chalcostibite-type CuSbSe$_{2}$ was studied in r²SCAN+D4, where its volume per atom equals 23.6 Å³ per atom. Within DFT-r2SCAN, the (12-32) La$_{3}$BiO$_{6}$ surface (#148) is found to have a surface energy γ of 0.73 J/m2. Within derived from HSE06, and from the study of doping limits (r²SCAN+rVV10, against HSE06's band edges), Cd$_{3}$TeS$_{2}$ (#9) is found to have a separation of the n-type and p-type Fermi-level pinning energies of 2.37 eV. Within DFT-r2SCAN, CsCl-type LaAg is found to have a net spin moment of 0.00 Bohr magnetons per atom. A neutral S vacancy in Li2TeS3 (P21/c) (S-rich) was studied in DFT-r2SCAN, where its formation energy E$_{f}$ equals 0.79 eV. Within DFT-HSE06, Cs$_{2}$AgHg$_{2}$Br$_{8}$ (#12) is found to have a calculated band gap of 1.25 eV. Within G0W0 with spin-orbit coupling, Li$_{2}$BaSnS$_{4}$ (#121) is found to have a calculated band gap of 4.35 eV. In the lab, it shows a band gap of 3.07 eV (powder). Within the study of a defect in DD-RSH-CAM (with r²SCAN's lattice and size correction), the copper interstitial ($\mathrm{Cu_{i}}$) in Ag$_{2}$(ClO$_{4}$)(SCN) (#15) is found to have a DD-RSH-CAM donor transition level below the conduction band minimum of 2.93 eV, a defect acceptor ionization energy E$_{A}$ − E$_{V}$ from DD-RSH-CAM of 3.20 eV and a DD-RSH-CAM depth of the defect's deepest level from the nearer band edge of 2.86 eV.